Li2CeO3 (C2/m) | r2SCAN | calculated least direct gap 2.35 eV
hexagonal Mn5Si3 (P63/mcm) | r2SCAN | largest atomic moment 3.25 μB | magnetisation 1.62 T | size of the spin polarisation at Fermi level 8 % | lead of parallel spins over the best other order 95 meV per magnetic atom; vs observed: ordered moment = 2.3 μB (for Mn, the largest of the sites' moments)